Calculated properties

DFT-r2SCAN predicts that La2BiO2 (Cmcm, orthorhombic) has a width of the hyperbolic range of photon energy of 1.37 eV, a chroma C* of 31, a lightness L* of 50, a redness a* of 31, a yellowness b* of -1 and a share of sunlight that a flat surface absorbs of 53 %.

r2SCAN+rVV10 gives Ca3PbS4 (I4/mmm, tetragonal) a shear modulus of 39 GPa and a Young's modulus of 97 GPa.

DFT-r2SCAN gives RhBe8Ga (R-3m, rhombohedral) a calculated band gap of 0.00 eV.

r2SCAN+rVV10 predicts that BaPb4Se5 (100) (I4/m, tetragonal) has a surface energy of 0.44 J/m².

r2SCAN, for the best-conducting or the mean polarisation gives Sc6Sb2TeI6 (P-3m1, trigonal) (remark: above a zero of ε1 at 1.22 eV that is too damped to count) an energy of the lowest plasmon for the best-conducting or the mean polarisation of 16.43 eV.

DFT-r2SCAN predicts that ordered CsHg0.75Zn0.25In0.5Al0.5Te3 (C2, monoclinic) has a bulk modulus of 21 GPa.

Experimentally, NaSbS2 (alloy, Fm-3m) has a smallest direct gap of 2.0 eV (film, optical absorption). Experimentally, NaSbS2 (monoclinic, C2/c) has a band gap of 1.73 eV (powder, 300 K, UV-Vis diffuse reflectance). DFT-HSE06 gives sodium antimony disulfide (NaSbS2) (R-3m, rhombohedral) a calculated least direct gap of 1.76 eV and a calculated band gap with spin-orbit coupling of 1.46 eV.

As measured, BaBe2Si2O7 (barylite, Pna21) has a density of 4.046 g/cm³. DFT-r2SCAN predicts that barylite-1O (BaBe2Si2O7) has a density of 4.01 g/cm³, an energy above competing phases of -39 meV/atom and a cohesive energy of 6.40 eV/atom.

DFT-r2SCAN predicts that Cs2Zn2As2Cl (112) (I4/mmm, tetragonal) has an ionization potential of 3.29 eV.

DFT-r2SCAN gives OsTc7N4 (R3m, rhombohedral) a volume of 11.1 Å³ per atom.

r2SCAN+rVV10 gives niobium tetrafluoride (NbF4) (I4/mmm, tetragonal) (remark: without scattering by spins) a lattice thermal conductivity along a at 300 K by the Boltzmann equation in r2SCAN of 5.64 W/(m K), a lattice thermal conductivity along b at 300 K by the Boltzmann equation in r2SCAN of 5.64 W/(m K), a lattice thermal conductivity along c at 300 K by the Boltzmann equation in r2SCAN of 1.79 W/(m K), a mean lattice thermal conductivity with one isotope of each element at 300 K by the Boltzmann equation in r2SCAN of 4.36 W/(m K) and a lattice thermal conductivity in r2SCAN with dispersion forces at 300 K in the best direction of 5.6 W/(m K).

DFT-r2SCAN predicts that cubic lithium sulphide (111) has a surface energy of 0.39 J/m².

DFT-r2SCAN gives CaSb2O4 (P42/mbc, tetragonal) a formation energy of -1.97 eV per atom.

DFT-r2SCAN gives LiAlSiS4 (I-4, tetragonal) a reflectance at 58.4 nm by TDDFT of 9.8 %, a reflectance at 30.4 nm by TDDFT of 0.21 %, a depth of absorption at 58.4 nm by TDDFT of 20.9 nm and a depth of absorption at 30.4 nm by TDDFT of 383.6 nm.

DFT-r2SCAN gives Dy2LuPbB (P4/mmm, tetragonal) a density of 9.67 g/cm³, an energy above competing phases of 72 meV/atom and a states at Fermi level of 0.22 per eV per atom.

r2SCAN, for the best-conducting or the mean polarisation gives Li2MgB3 (P63/mmc, hexagonal) an energy of the lowest plasmon for the best-conducting or the mean polarisation of 7.10 eV.